DFT results

When Ta3Hf2C5 (I4/mmm, No. 139) is calculated with DFT-PBEsol, the V/N is 11.4 Å³/atom.
Experimentally, NaVS2 (R3m) has a volume of 16.98 Å³/atom (diffraction). We ran DFT-PBE on NaVS2 (P-3m1) and found that its V/N is 18.3 Å³/atom.
When SnSi2O6 (C222, No. 21) is calculated with PW91, the V/N is 16.5 Å³/atom.
We ran PBE+D3(BJ) on PbAl2TiO6 (P-3m1, No. 164) and found that its V/N is 11.4 Å³/atom.
When TiSi3O8 (P3m1, No. 156) is calculated with DFT-PBE, the V/N is 19.0 Å³/atom.
We ran DFT-PBEsol on HfTi2NiSi4 (Pm) (-0.5% uniaxial strain along [001]) and found that its V/N is 14.4 Å³/atom.
When KNaNiF4 (Fmm2, No. 42) (-1% biaxial strain in the (110) plane) is calculated with PET-OMat-S+D3(BJ) (machine-learned potential), the V/N is 14.0 Å³/atom.
When CaCeRu2O6 (R32, No. 155) (at 2 GPa) is calculated with DFT-PBEsol, the V/N is 11.3 Å³/atom.
In the lab, V3Si (Pm-3n) shows a volume of 13.30 Å³/atom (diffraction). When V3Si (P6_3/mmc, No. 194) is calculated with DFT-PBEsol, the V/N is 12.8 Å³/atom.
Experiment gives LiRhGa2 (Fm-3m) a volume of 13.55 Å³/atom (diffraction). When LiRhGa2 (Fm-3m) is calculated with PW91, the V/N is 14.1 Å³/atom.
When ordered Hf0.5Zr0.5Si0.5Ge0.5 (Pm, No. 6) is calculated with DFT-PBEsol, the V/N is 17.5 Å³/atom.
We ran PET-OMAD-S (machine-learned potential) on Zr2MoN3 (P-3m1, No. 164) (+1% biaxial strain in the (0001) plane) and found that its V/N is 11.2 Å³/atom.
We ran MACE-MPA-0 (machine-learned potential) on YCu2GaO4 (P-3m1) and found that its V/N is 13.8 Å³/atom.
When CdSnAs2 (Aem2) is calculated with DFT-r2SCAN, the V/N is 28.6 Å³/atom.
Measurements on MoGe2 (Pnma) at ambient pressure find a volume of 15.65 Å³/atom (diffraction). When tetragonal MoGe2 (at 3 GPa) is calculated with DFT-PBE, the V/N is 15.3 Å³/atom.
When Co3Ni3Sn4TeS3 (Cm) is calculated with PET-OMAD-S (machine-learned potential), the V/N is 16.0 Å³/atom.
We ran DFT-PBEsol on HfSnO2 (P321, No. 150) and found that its V/N is 15.8 Å³/atom.
We ran DFT-PBE on Hf3CN2 (Cmcm, No. 63) and found that its V/N is 12.0 Å³/atom.
Experiment gives PbO2 (P42/mnm) a volume of 13.88 Å³/atom (diffraction). We ran SevenNet-l3i5 (machine-learned potential) on β-PbO2 (P4_2/mnm, No. 136) and found that its V/N is 14.7 Å³/atom.
When ordered Zr0.5Ti0.5H2 (C2/m, No. 12) (-1% biaxial strain in the (001) plane) is calculated with MACE-MPA-0 (machine-learned potential) (remark: doubtful), the V/N is 8.3 Å³/atom.
When CuI (F-43m) at ambient pressure is measured, the volume is 27.74 Å³/atom (diffraction). We ran SCAN on γ-CuI (F-43m) (at 8 GPa) and found that its V/N is 24.0 Å³/atom.
Measurements on InTe (Fm-3m) at ambient pressure find a volume of 29.22 Å³/atom (diffraction). We ran revPBE on TlSe-type InTe (at 8 GPa) (remark: doubtful: the k-mesh, or the interpolation on it, may be too coarse) and found that its V/N is 27.6 Å³/atom.
When In2GaP3 (Cm, No. 8) (P1 order) is calculated with MACE-MPA-0 (machine-learned potential), the V/N is 24.8 Å³/atom.
When SrCo3Sn4O12 (Im-3, No. 204) is calculated with PBE+U, the V/N is 12.1 Å³/atom.